Bi₃Gd (space group #194)
functional: r2SCAN+rVV10
crystallographic density Dx: 10.93 g cm⁻³
energy relative to the most stable decomposition products: 138 meV per atom
E_coh: 3.39 eV/atom
density of states at the Fermi level: 0.54 per eV per atom

BaAlF5 (space group P212121)
functional: DFT (r2SCAN)
volume: 13 Å³ per atom
expt.: volume = 13.55 Å³/atom (diffraction)

As₃Ba (space group #12)
functional: DFT (r2SCAN)
volume: 28 Å³ per atom

langbeinite-type Ba₂O₁₂Si₃Zr₂ (1 1 0) surface
functional: DFT (r2SCAN)
surface energy per unit area: 1.1 J/m^2